* tetragonal barium copper sulfur fluoride (space group P4/nmm, #129): HSE06+D3 calculated band gap 2.8 eV [measured: optical gap 3.2 eV (at about 300 K)]
* orthorhombic Ba2InSbSe5 (space group Cmc21, #36), on the r2SCAN+rVV10 structure: QSGW with the vertex calculated band gap 1.9 eV [measured: band gap 1.92 eV (powder)]